DFT results

When In2PAs in P4/mmm is calculated with DFT-r2SCAN, the cell length a is 3.952 Å and the length of lattice vector c is 5.590 Å.

When the neutral zirconium vacancy (VZr) (site 1 of 2) in Zr3La4O12 in R-3 (calculated in a cell of 38 atoms) is calculated with DFT-PBEsol, the net spin magnetic moment per cell is 4 μB and the largest on-site spin moment is 0.556 μB.

When tin substituting for lead (SnPb) in PbAu2Y2 in P42/mnm (1/8 substitution) is calculated with DFT-PBEsol, the energy of substitution is -0.38 eV.

When SrVO3 in P21/m is calculated with DFT-PBEsol, the mean atomic volume is 14.9 A^3/atom. As measured, SrVO3 (Pm-3m) has a volume of 11.32 Å³/atom (diffraction).

We ran BLYP on the (110) surface of V3Ag2 in I4/mmm (6.4 Å film) (remark: doubtful: it includes the strain energy of another functional's geometry) and found that its surface energy γ is 1.31 J/m².

When MoTiSe4 in Cm is calculated with DFT (LDA), the min. optical phonon freq. at Γ (imag. as negative) is 95.13 1/cm.

We ran BEEF-vdW on AlRh5Ti4 in P4/mmm and found that its calculated band gap is 0.00 eV.

We ran MS-PBEl on zinc substituting for aluminum (ZnAl) (site 2 of 3) in Al8AgY2 in Cmmm (1/24 substitution) and found that its DOS near E_F (about ±0.4 eV) is 0.321 states/eV per atom.